As measured, unstrained Ni2Ge (NiAs type, P63/mmc) has a = 3.96 Å. At the r2SCAN level, dinickel germanide (Ni2Ge) in P63/mmc (under biaxial strain of +2% in the (0001) plane) shows an a of 4.059 Å, a unit-cell parameter c of 4.969 Å, a volumetric mass density of 8.899 g/cm3, an average nearest-neighbor distance of 2.391 Å, a distance from germanium to the closest atom in its first coordination shell of 2.344 Å and a distance from germanium to the furthest atom in its first coordination sphere of 2.653 Å. Experimentally, SiS2 (Ibam) has a = 5.564 Å (structure determination, on the paper's own axes) and a density of 2.02 g/cm³ (orthorhombic). At the HSE06+D3 level, orthorhombic SiS2 in Ibam shows an a of 5.561 Å, a b lattice parameter of 10.17 Å, a unit-cell parameter c of 5.534 Å, a volumetric mass density of 1.958 g/cm3, an average nearest-neighbor distance of 2.126 Å and a distance from silicon to the closest atom in its first coordination shell of 2.126 Å.